* Ni₂Cu₂InSn (I4mm): HSE06 computed energy band gap 0.00 eV
* Al4SnSiSe2 (I-4): B3LYP computed energy band gap 2.08 eV
* WMoSiGe₃ (Cm): rev-vdW-DF2 computed energy band gap 0.00 eV
* 2H-copper aluminum oxide (P6₃/mmc), pressure: 12 GPa: DD-RSH-CAM computed energy band gap 4.48 eV
* In₃AlSb₄ (Pm): GW (G0W0 from HSE06) computed energy band gap 0.85 eV
* RbO₃Cl (R3m), lattice fixed to that of CsO₃Cl: RS-DDH computed energy band gap 9.55 eV
* Ge5SSe2Te2 (R3m): optB86b-vdW computed energy band gap 0.38 eV
* Y2S2BrI (Pmm2): HSE06+D3(BJ) computed energy band gap 3.53 eV
* BiAlO₃ (R3c), lattice fixed to that of InAlO₃: HSE06 computed energy band gap 3.89 eV
* Sn2TiS2Se4 (P3m1): HSE06+D3(BJ) computed energy band gap 0.82 eV
* mercury(II) cyanamide (P2₁/c), +1.5% biaxial strain parallel to (010): r2SCAN+SOC computed energy band gap 2.29 eV
* SnGe₃Si₆ (Imm2): HSEsol computed energy band gap 0.58 eV
* HfCuSn (P4/nmm): HSE06 computed energy band gap 0.00 eV
* CuMoO4-III (P-1), -4.5% biaxial strain in the (010) plane: HSE06 (remark: not the ground state) computed energy band gap 2.77 eV
* Ag₂GaBSe₄ (I4̄): HSE12s computed energy band gap 2.11 eV
* BeZn₃Te₄ (I4̄2m), +1% biaxial strain parallel to (001): DSH computed energy band gap 3.01 eV
* LaCoP (I4₁md): HSE06 computed energy band gap 0.00 eV
* InAl₃P₄ (P4̄m2), pressure: 2 GPa: HSE06 computed energy band gap 2.20 eV
* YCuBC (P4/nmm): HSE06 computed energy band gap 0.00 eV
* ZrTi₄MoN₆ (P3m1): HSE12 computed energy band gap 0.00 eV
* tetragonal LaVO4 (I41/amd), at 1.5 GPa: SCAN+rVV10 computed energy band gap 3.39 eV; vs observed: LaVO4 (monoclinic monazite, P21/c) at ambient pressure: band gap 3.5 eV (powder)
* SrMgPtSi₂ (F222): HSE06 computed energy band gap 0.00 eV
* TaNb2AlB8 (P6/mmm): HSE06 computed energy band gap 0.00 eV
* ZrNiSi (Pnma), on the lattice of ZrPtSi: OFR2 computed energy band gap 0.00 eV